compound & space group & case & method & remark & result & experiment \\
\hline
TaF4 & I4/mmm & -3% biaxial strain in the (001) plane & LDA (VWN) & - & density of states within about 0.2 eV of the Fermi energy 0.553 states/eV per atom & - \\
AuTlBr$_{4}$ & C2/m & - & SCAN & - & electron effective mass 0.65 m₀ & - \\
MgYIr$_{2}$Ga$_{2}$ & P$\bar{3}$m1 & - & SCAN+rVV10 & - & volume per atom 17 A^3/atom & - \\
RuNi2Cu & P-6m2 & +0.5% biaxial strain in the (11-20) plane & HSE06 hybrid DFT & - & volume per atom 12 A^3/atom & - \\
WRh6Sn & P4/mmm & - & DFT (PBEsol) & - & elastic stiffness coefficient c$_{33}$ 389.6 GPa; elastic stiffness coefficient c$_{44}$ 151.6 GPa; Hill-averaged Poisson ratio 0.275; longitudinal wave speed c$_{L}$ in a polycrystal 5.825 km/s; aggregate shear-wave velocity V$_{S}$ 3.244 km/s; Debye temperature (elastic) 442.2 K & - \\
BaSnS3 & R-3c & - & PBEsol+D3 & without LO-TO splitting & highest phonon wavenumber at q = 0 (without LO–TO splitting) 341 cm⁻¹ & - \\
TaNiSi & C2/m & - & DFT (PBEsol) & - & intrinsic resistivity at 300 K 27 μΩ-cm & - \\
GaAlAs$_{2}$ & P3m1 & biaxial ε$_{∥}$ = +1%, (0001) plane & PET-MAD-S 1.6 (machine-learned potential) & - & volume per atom 23 A^3/atom & - \\
Ta$_{4}$NbW & C2/m & - & r2SCAN meta-GGA & - & shortest bond length from Nb to its first coordination sphere 2.828 Å; maximum first-shell Nb–neighbour separation r$_{max}$ 2.838 Å & - \\
SnPtO$_{4}$ & Fdd2 & - & WC & - & volume per atom 12 A^3/atom & - \\
YSH & P$\bar{6}$m2 & biaxial ε$_{∥}$ = -0.8%, (11$\bar{2}$0) plane & HSE06 hybrid DFT & - & calculated E$_{g}$ 2.5 eV & - \\
MgO & P3m1 & +2.4% shear, axes [1$\bar{1}$00] and [11$\bar{2}$0] & DFT (PBEsol) & without LO-TO splitting & highest phonon wavenumber at q = 0 (without LO–TO splitting) 659 cm⁻¹ & unstrained MgO (rocksalt, Fm-3m): highest zone-centre phonon = 396 cm⁻¹ (single crystal, 300 K, infrared spectroscopic ellipsometry) \\